DFT results

DFT (r2SCAN) predicts that a (100)-oriented surface of RuSeS (P2₁3) has a surface energy of 1.13 J/m². r2SCAN+U gives Ca₃Mn₂O₇ (Cmc2₁) a calculated least direct gap of 1.59 eV. As measured, it has a band gap of 1.29 eV (polycrystal, 295 K, diffuse reflectance). DFT (r2SCAN) gives CaMgTi₂O₆ (P4₂mc) an energy of formation of -3.31 eV per atom. learned potential, on a structure that it relaxed and DFT didn't predicts that the (102) surface of Pr3Au5In (Amm2) (slab: large) has an adsorption energy of O by a learned potential, on a structure that it relaxed and DFT didn't of -2.13 eV. DFT (r2SCAN) predicts that a neutral missing nitrogen atom (v_N) in ErNbN₂ (Pnma) (μ_N at the N-rich limit) has a defect formation energy of 3.31 eV. r2SCANh gives Sn₇SiO₈(SO₄)₈ (P1̄) a calculated band gap of 4.89 eV. DFT (r2SCAN) gives a (110)-oriented surface of ZnGa₂Ge₃Te₂ (C2) a surface energy of 0.57 J/m². r2SCAN+U gives black dioptase (copper metasilicate) (R3̄) a density of 2.97 g/cm³ and an energy above competing phases of 36 meV/atom.